First-principles data

Within DFT-PBEsol, Ni2CuIn3 in P-3m1 is found to have a volume per atom of 15.3 Å3/atom.

Within DFT (r2SCAN), rhombohedral MgAl2TiO6 in R3 ([0001] axis strained uniaxially by -1.2%) is found to have a volume per atom of 9.2 Å3/atom.

Within DFT (r2SCAN), monoclinic RbLiTl2BrCl3 in Pm is found to have a volume per atom of 32.7 Å3/atom.

Within DFT (LDA), tetragonal Al2Se3 (aluminium selenide) in I41md is found to have a volume per atom of 26.2 Å3/atom. Experimentally, Al2Se3 (Cc) has a volume of 24.63 Å³/atom (diffraction).